Computed values

Experimentally, SiO2 (amorphous) has an ionisation energy of 9.4 eV. The (100) surface plane of stishovite (SiO2) (film 8.5 angstroms in thickness) was studied in DFT (LDA), where its ionization energy equals 9.1 eV.
As measured, LiI (Fm-3m) has a volume of 27.00 Å³/atom (diffraction). LiI (space group P63mc) was studied in DFT-PBE, where its volume equals 34 Å3/atom.
Within DFT-r2SCAN, SnGeSi6O16 (space group C2) is found to have an electron effective mass m* of 0.85 m₀.
Within WC, Zr2W2C3 (space group R3m) is found to have an electronic density of states near the Fermi level (within about 0.4 eV) of 0.379 states/eV per atom.
Within DFT-PBEsol, N substituting for O (site 1 of 9) in rhombohedral Ca3SiO5 (space group R3m) (1 in 15) is found to have a total magnetization of the cell of 1 μ_B and a maximum spin magnetic moment on a single atom of 0.407 μ_B.
Within PET-MAD-S 1.6 (machine-learned potential), SnSi2CGe2 (space group P3m1) is found to have a volume of 19 Å3/atom.
Within DFT (LDA), Cd substituting for Al in InAlSb2 (space group R3m) (1 in 7) is found to have a lattice parameter a of 4.444 angstrom, a c-axis lattice parameter of 21.96 angstrom, an average distance from the dopant site to its 4 nearest neighbors of 2.757 angstrom and a relative variation of the volume per atom of 0.563 %.
NbWMo2Se8 (space group Pmm2) was studied in vdW-DF, where its electronic density of states near the Fermi level (within about 0.4 eV) equals 0.284 states/eV per atom.
Within PET-OMat-S+D3(BJ) (machine-learned potential), GaAlP2 (space group R3m) is found to have a formation energy from the elements of -0.5 eV per atom.
Within PET-MAD-S 1.6+D3(BJ) (machine-learned potential), a nanosheet of W3MoS8 (space group Cm) (2-layer) is found to have a cleavage energy of 0.5 J m⁻².
Within DFT (LDA), a Vac_S× center (site 2 of 4) in MoSSe (space group P3m1) (36 atoms per supercell, pure elements as reference) (remark: doubtful: it includes the strain energy of another functional's geometry) is found to have a ΔE_f of 3.6 eV.
Within DFT-PBEsol, a neutral Zn vacancy in Mg3ZnO4 (space group C2/m) (32-atom cell) is found to have an average outward relaxation of the first-neighbor shell around the defect of 0.122 angstrom and a largest atomic shift in the host crystal of 0.126 angstrom.
Within Stillinger-Weber (force field), Cd2SeS (space group P-4m2) is found to have a max. Γ phonon freq. (computed cell) of 368.1 cm-1 and a mixing energy relative to CdSe and CdS in the F-43m structure of 5.056 meV atom⁻¹.
Within DFT (LDA), a Bi_Te center in PbTe (space group Fm-3m) (substituted fraction x = 1/16) (remark: doubtful) is found to have a substitution energy of 1.2 eV.
As measured, undoped ZnS (8H, P63mc) has a band gap of 3.83 eV. A Se_S center (site 4 of 4) in 8H-ZnS (substituted fraction x = 1/24) was studied in revPBE, where its calculated largest energy gap near the Fermi level equals 2.048 eV and its calculated E_LUMO − E_HOMO equals 2.048 eV.
Within DFT-PBE, Al3In (space group Pm-3m) is found to have a volume of 19 Å3/atom.
In experiments on Au (fcc, Fm-3m), the mean surface energy is 1.4 J/m² (solid surface tension). The (001) surface plane of Au (film 10.2 angstroms in thickness) was studied in DFT (LDA) (remark: doubtful: it includes the strain energy of another functional's geometry), where its γ_surf equals 1.4 J m⁻².
Within DFT-PBEsol, Pb2ZrTiO6 (space group I4mm) is found to have a density ρ of 8.090 g/cm^3, an average nearest-neighbor distance of 2.051 angstrom, a lattice parameter a of 5.669 angstrom, a c-axis lattice parameter of 8.296 angstrom, a mean separation ⟨d⟩ between titanium and its 5 closest neighbors of 1.938 angstrom and a mean separation ⟨d⟩ between zirconium and its 5 closest neighbors of 2.058 angstrom.
Zn2CdS3 (space group Cmc2_1) was studied in SevenNet-0 (machine-learned potential), where its mixing energy relative to CdS and ZnS in the P63mc structure equals 6.238 meV atom⁻¹.
Ac4O4Br3Cl (space group I4mm) was studied in DFT-PBEsol, where its volume equals 22 Å3/atom.
The (110) surface plane of δ′-Ti2N (space group I4_1/amd) (film 5.8 angstroms in thickness) was studied in DFT-PBEsol, where its work function equals 3.3 eV.
Experiment gives W (Im-3m) a mean surface energy of 2.8 J/m² (crystal-vapor). The (110) surface plane of W (film 8.9 angstroms in thickness) was studied in PET-OMat-S (machine-learned potential), where its γ_surf equals 3.2 J m⁻².
The (11-20) surface plane of hexagonal CdTe (film 9.2 angstroms in thickness) was studied in optB88-vdW, where its γ_surf equals 0.3 J m⁻².
Within MACE-MPA-0 (machine-learned potential), Li16TaNbP8O (space group R3) is found to have a S-wave velocity of the polycrystalline material of 3.470 km s⁻¹ and an elastic Debye temperature θ_D of 455.2 K.
Within MACE-MPA-0 (machine-learned potential), the (11-20) surface plane of wurtzite AlP (space group P6_3mc) (film 5.8 angstroms in thickness) is found to have a γ_surf of 0.8 J m⁻².
A (110) surface slab of ScVSi4 (thickness ≈ 8 Å, indices referred to the ordered cell, Mg substituted for the outermost Sc) was studied in DFT (LDA) (remark: doubtful: the cells may differ in a second way, such as a distortion that only some of them made, so their differences needn't come from the stated change), where its electronic density of states near the Fermi level (within about 0.2 eV) equals 0.622 states/eV per atom.
Within vdW-DF2, the (100) surface of TaMoN (space group P4/nmm) (7.7 Å film) is found to have a work function of 3.8 eV.
A nanosheet of SnO2 was studied in DFT-PBE, where its lattice parameter a equals 3.219 angstrom and its vertical height h between the lowest and highest atoms equals 2.018 angstrom.
Within MACE-MPA-0 (machine-learned potential), a Vac_Ca× center in calcite (CaCO3) (40 atoms per supercell, pure elements as reference) is found to have a ΔE_f of 8.8 eV.
Within WC, the (110) surface plane of B3 BeS (film 15.5 angstroms in thickness) is found to have an electron affinity of 2.2 eV.
As measured, bulk LiNbO3 (R3c) has a band gap of 4.19 eV (ultraviolet reflectivity). Within DFT-PBE, the (11-20) surface of ferroelectric LiNbO3 (space group R3c) (7.7 Å film) is found to have a calculated electronic band gap of 2.9 eV.
CeNi2SiGe (space group I4mm) was studied in DFT-PBE, where its formation energy from the elements equals -0.7 eV per atom.